Simulation summary

* PdRh2Sb in I4/mmm: LDA calculated band gap 0.00 eV
* ZrCdK2O4 in I-4: r²SCAN calculated band gap 3.19 eV
* Bi2BaO4 in Cmcm: SCAN+rVV10 calculated band gap 1.26 eV
* Sc2PN in R-3m: HSE calculated band gap 0.00 eV
* ZnCd2MgS4 in P-42m: HSE calculated band gap 2.86 eV
* B3 MgTe: TASK calculated band gap 4.37 eV [experimental value: band gap = 3.6 eV]
* MgLaCu2Ge2 in P-3m1, on the lattice of MgLaPd2Ge2: BLYP calculated band gap 0.00 eV
* ZnCuAuAg in Pmmm: rMS-RPBEl calculated band gap 0.00 eV
* HfTiN2 in P-3m1: HISS calculated band gap 0.00 eV
* NbWS2Te2 in Cm: HSE calculated band gap 0.00 eV
* Sn3Pb3S2Se4 in C2, +1% biaxial strain in the (010) plane: HSE calculated band gap 0.37 eV
* InB3AsPSb2 in P1: LDA calculated band gap 0.18 eV
* Zn8PdNi3 in Pm-3m: SCAN calculated band gap 0.00 eV
* PbPdF6 in R-3, (0001)-plane biaxial strain: +1%: optB88-vdW calculated band gap 1.59 eV
* D022 Al3Hf: r²SCAN calculated band gap 0.00 eV
* zinc-blende CdSe in F-43m, -0.8% uniaxial strain along [111]: r²SCAN calculated band gap 1.00 eV [experimental value: unstrained CdSe (zincblende, F-43m): band gap = 1.7 eV (300 K)]
* Sn2MoSc3N2 in P3m1: MS2 calculated band gap 0.00 eV
* Zr2N in Pnnm: vdW-DF-cx calculated band gap 0.00 eV
* ZnCdMg2O4 in P-4m2: M06-SX calculated band gap 3.19 eV
* Na3Li3TePo2 in Imm2: WC calculated band gap 1.70 eV
* NiBaBr6 in R-3m: MVS calculated band gap 0.00 eV
* RbKAgNbO4 in I-4: HSE calculated band gap 3.83 eV
* Al5P3As2 in Imm2, pressurized to 2 GPa: TASK calculated band gap 2.29 eV
* epsilon-InAu3, (001)-plane biaxial strain: +1.5%: HSE12s calculated band gap 0.00 eV